First-principles data

MnRhAs in P-62m by r²SCAN → energy difference ΔE = E(AFM) − E(FM) with both states in the same structure -21.2 meV per magnetic atom, Δ(E_↑↓ − E_↑↑) per 1% increase in cell volume 1.04 meV per magnetic atom, volume change on going from antiparallel to parallel spin order 0.25 %, ratio of local moment magnitudes in the ferromagnetic state to those in the antiferromagnetic state 1.00
KNi4BeAs2 in P4/mmm by GGA-PBEsol → net spin moment 0.00 Bohr magnetons per atom
antiperovskite Dy3AlC by r2SCAN+rVV10 → theoretical density 7.62 g/cm^3, density of states at the Fermi level 0.115 per eV per atom
Ti3N in Imma by r²SCAN → theoretical density 4.72 g/cm^3, cohesive energy E_c 5.73 eV per atom, density of states at the Fermi level 0.73 per eV per atom
Li2MnI4 in Cmmm by r2SCAN+rVV10 → ΔE_f -1.13 eV per atom
RhZnGe in P4/nmm by r²SCAN → theoretical density 8.50 g/cm^3, E_hull (compound itself excluded from the hull) 45 meV atom⁻¹, density of states at the Fermi level 0.39 per eV per atom
gamma-MnO2 in C2/m, double counting: following, kelvin: 600 by PBEsol+DMFT at 600 K, paramagnetic → DMFT gap in the paramagnetic phase 1.7 eV, max. long-lived local moment m_z (DMFT, PM phase) 2.9 Bohr magnetons, highest DMFT-calculated instantaneous local moment along the quantization axis 3.13 Bohr magnetons; vs experiment: MnO2 (P42/mnm): band gap = 0.26 eV (powder)
ScMnCoNi in F-43m by r²SCAN → highest magnetic moment on any atom 3.65 Bohr magnetons, saturation magnetisation μ_0M_s 1.07 T, unsigned degree of spin polarisation at E_F 65 %, energetic preference for ferromagnetism over the lowest-lying alternative ordering 140.7 meV per magnetic atom